Computed values

When tellurium dioxide (P4₃2₁2) is calculated with PBEsol, the volume per atom is 14.4 A^3/atom. As measured, TeO2 (P43212) has a volume of 14.66 Å³/atom (diffraction).
When Mo₃N₂ (R3m) is calculated with vdW-DF-C09, the electronic density of states near the Fermi level (within about 0.2 eV) is 0.527 states/eV per atom.